Simulation summary

[hybrid DFT (HSE06)] ordered Ta0.5Nb0.5MoP2 (Amm2, No. 38): theoretical E_gap = 0.0 eV
[hybrid DFT (HSE06)] V2Cr3 (I4/mmm), +1% biaxial strain in the (110) plane: theoretical E_gap = 0.0 eV
[hybrid DFT (HSE06)] Cd3SnSe4 (I-42m, No. 121), +2% uniaxial strain along [100], other dimensions held: theoretical E_gap = 1.6 eV
[DFT (PBEsol)] TiNbSi2 (Pmc21, No. 26): theoretical E_gap = 0.0 eV
[DFT (PBEsol)] InGa5P3As3 (P3m1, No. 156): theoretical E_gap = 0.2 eV
[PBEsol+DMFT] NiWB2 (Pm, No. 6): theoretical E_gap = 0.0 eV
[PBE0-1/3] MgV2O6 (C2/m, No. 12), -3.6% uniaxial strain along [100] (remark: doubtful: a label or description may not fit the structure that was computed): theoretical E_gap = 5.9 eV
[DFT-LDA] BaO (P63/mmc, No. 194): theoretical E_gap = 2.0 eV [experimental value: BaO (rocksalt, Fm-3m): band gap = 4.0 eV]
[HISS+SOC] ordered BaZn1.5Cd0.5O3 (C2, No. 5): theoretical E_gap = 3.6 eV
[PBE0-1/3] ZnC4H4SeS3 (P1, No. 1): theoretical E_gap = 4.3 eV
[DFT-LDA] Ca2Pd3Au (R-3m): theoretical E_gap = 0.0 eV
[r²SCAN+SOC] Cu2Sn (P4/nmm, No. 129): theoretical E_gap = 0.0 eV
[hybrid DFT (HSE06)] BeCu2SiS4 (I-42m, No. 121): theoretical E_gap = 2.7 eV
[hybrid DFT (HSE06)] orthorhombic perovskite LaGaO3, +1.2% shear strain between [100] and [010]: theoretical E_gap = 5.5 eV [experimental value: unstrained LaGaO3 (orthorhombic perovskite, Pnma): band gap = 4.4 eV]
[hybrid DFT (HSE06)] Pb3Zn2SeTe4 (R3m, No. 160), on the lattice of Hg3Zn2SeTe4: theoretical E_gap = 0.6 eV
[DFT (r2SCAN)] PdGaSn (F-43m, No. 216): theoretical E_gap = 0.0 eV
[hybrid DFT (HSE06)] ScPO4 (Cmmm, No. 65), on the lattice of ScSbO4: theoretical E_gap = 1.8 eV [experimental value: unstrained ScPO4 (I41/amd): optical gap = 7.5 eV (powder, exciton peak in VUV luminescence excitation spectrum)]
[hybrid DFT (HSE06)] Ti3AuRh2 (P4/mmm, No. 123): theoretical E_gap = 0.0 eV
[TASK] SnZn4Te5 (Imm2, No. 44): theoretical E_gap = 1.8 eV
[HSE12s] TiWVC3 (P3m1, No. 156): theoretical E_gap = 0.0 eV
[vdW-DF2] CsLaSe2 (P-3m1, No. 164), on the lattice of CsYSe2: theoretical E_gap = 2.1 eV
[M06-SX] B2PSb (R3m, No. 160), +1% uniaxial strain along [11-20]: theoretical E_gap = 0.8 eV
[hybrid DFT (HSE06)] VTa4 (R-3m, No. 166): theoretical E_gap = 0.0 eV
[hybrid DFT (HSE06)] ordered In0.2Ga0.8N (I-4, No. 82): theoretical E_gap = 2.3 eV [experimental value: In0.2Ga0.8N (alloy, P63mc): band gap = 2.58 eV (film, 51 nm, band-edge photoluminescence peak)]
[r²SCAN+SOC] ordered Cd0.5Hg0.25Mg0.25S (Pmm2, No. 25): theoretical E_gap = 1.4 eV
[hybrid DFT (HSE06)] ordered Cd0.8Zn0.2S0.2Te0.8 (R3m, No. 160): theoretical E_gap = 1.2 eV
[DFT (PBEsol)] InZr4Cu (P4/mmm): theoretical E_gap = 0.0 eV
[hybrid DFT (HSE06)] In3Al2Sb5 (I-4m2): theoretical E_gap = 1.0 eV
[hybrid DFT (HSE06)] In4AlGaN6 (Pm, No. 6): theoretical E_gap = 1.2 eV
[r²SCAN+D3(BJ)] ordered Hf3Te0.5Se1.5 (Amm2, No. 38): theoretical E_gap = 0.0 eV
[DFT (r2SCAN)] MgSe (Pmmn): theoretical E_gap = 3.3 eV [experimental value: MgSe (zinc blende, F-43m): band gap = 4.05 eV (300 K)]
[rev-vdW-DF2] TlSbTeO6 (P312, No. 149), -1% biaxial strain in the (0001) plane: theoretical E_gap = 2.0 eV